Within DFT (LDA), HfNi in P31m is found to have a mean density of states in a window of roughly ±0.4 eV centred on E_F of 0.919 states/eV per atom.
Within MACE-MPA-0 (machine-learned potential), ordered GaTe0.5Se0.5 in Ima2 (-1.5% equibiaxial strain in (001)) is found to have a V/N of 27.4 Å3/atom.
Ge3Si4C3 in Cm (under 12 GPa) was studied in DFT-r2SCAN, where its density equals 4.685 g/cm3, its average nearest-neighbor distance equals 1.970 Å and its relative volume change equals -9.118 %.
Within PBEsol+DMFT, InFe4Ti in F-43m (biaxially strained by +2.4% in the (111) plane, cell otherwise fixed) is found to have a largest long-lived d-shell local moment in the paramagnetic state of 1.252 μB, a maximum equal-time d-shell moment of 2.114 μB and a quasiparticle mass renormalisation of 2.848.
Within HLE17, cubic perovskite KYbF3 in Pm-3m is found to have a CBM effective mass of 0.59 mₑ.
TiCd2O4 in P4_322 was studied in MACE-MPA-0 (machine-learned potential), where its formation energy per atom equals -2.05 eV/atom.
ordered HgS0.5Se0.5 in I4_1/amd was studied in MACE-MPA-0 (machine-learned potential) (remark: without LO-TO splitting), where its maximum zone-center phonon frequency (no LO-TO splitting) equals 197 1/cm.
Within DFT-HSE06, Zn3Mg3S4Te2 in P3m1 is found to have a calculated lowest direct bandgap of 1.119 eV and a hole conductivity effective mass (directional harmonic mean) of 0.435 mₑ.
GaZn5Mn2 in Pbam was studied in DFT-r2SCAN, where its mean density of states in a window of roughly ±0.4 eV centred on E_F equals 0.375 states/eV per atom, its spin polarization around the Fermi energy equals -34.66 %, its isotropic shear modulus μ (Hill approximation) equals 59.60 GPa, its VRH-averaged elastic modulus E equals 149.5 GPa, its largest local spin magnetic moment μ_spin equals 3.479 μB and its ν_H equals 0.255.
In the lab, Mg3BN3 (P63/mmc) shows a volume of 12.46 Å³/atom (diffraction). Within DFT-PBEsol, magnesium boron nitride in P4/mmm is found to have a V/N of 10.6 Å3/atom.
Fe3MnTe4 in P-42m was studied in mBEEF, where its mean density of states in a window of roughly ±0.2 eV centred on E_F equals 0.527 states/eV per atom, its spin polarization around the Fermi energy equals -13.90 % and its largest local spin magnetic moment μ_spin equals 3.673 μB.
Sn2HfS5Se in Cm was studied in r2SCAN+rVV10, where its calculated bandgap equals 0.87 eV.
C4H4Br2 in P-1 was studied in HSE06+D3, where its V/N equals 15.3 Å3/atom.
VTa4B6 in Cmmm was studied in DFT-PBEsol, where its mean density of states in a window of roughly ±0.4 eV centred on E_F equals 0.312 states/eV per atom.
Within BLYP, Li3MgIr4Zn4 in Cm is found to have a calculated bandgap of 0.00 eV.
Within DFT-r2SCAN, RhCo2Ru2Al5 in P4/mmm is found to have an incompressibility of 209 GPa.